Simulation summary

Within DFT (PBEsol), O3 Pb1 Zr1 in R-3 is found to have a volume of 16.3 Å³ per atom. As measured, O3 Pb1 Zr1 (Pbam) has a volume of 14.27 Å³/atom (100 K, diffraction).

Within HSE06 hybrid DFT, Mg3Zn3S2Se4 in Cm is found to have a volume of 23.6 Å³ per atom.

Cd2HgS2Se in P1 was studied in BEEF-vdW, where its volume equals 25.2 Å³ per atom.

Within DFT-LDA, Sn2 Te5 Zn3 in I-4m2 is found to have a volume of 32.5 Å³ per atom.

Mg5NiO6 in C2/m was studied in r2SCAN+rVV10, where its volume equals 9.2 Å³ per atom.

LiHg2AlSe4 in I-4 (+3% biaxial strain in the (110) plane) was studied in DFT (PBEsol), where its volume equals 26.4 Å³ per atom.

Al9 Nb1 Ta1 Ti1 in Fmm2 was studied in MACE-MPA-0 (machine-learned potential), where its volume equals 15.4 Å³ per atom.

Ca2 La4 Mn2 N1 O1 in I4/mmm was studied in HSE06 hybrid DFT, where its volume equals 26.1 Å³ per atom.

Within r2SCAN meta-GGA, AgAlSe2 in P42/m is found to have a volume of 30.0 Å³ per atom. Measurements on AgAlSe2 (I-42d) find a volume of 23.83 Å³/atom (diffraction).

Within r2SCAN meta-GGA, Sc1 Se1 in P-6m2 is found to have a volume of 20.6 Å³ per atom. When Sc1 Se1 (Fm-3m) is measured, the volume is 20.09 Å³/atom (diffraction).

Mg1 Se6 Zn5 in P3m1 was studied in DFT-LDA, where its volume equals 22.2 Å³ per atom.

Al2 Sr1 Te4 in Cccm was studied in r2SCAN meta-GGA, where its volume equals 34.0 Å³ per atom.

Within WC, Al1 Cu1 Ni2 in Pmmm is found to have a volume of 11.2 Å³ per atom.

C1 N1 Ta1 W1 in Pmm2 was studied in r2SCAN meta-GGA, where its volume equals 10.6 Å³ per atom.

Al3 Cu1 Ir1 Ni1 Zr3 in P-6 was studied in DFT (PBEsol), where its volume equals 16.3 Å³ per atom.

ordered PbS0.25Te0.75 in C2/m was studied in r2SCAN meta-GGA, where its volume equals 32.6 Å³ per atom.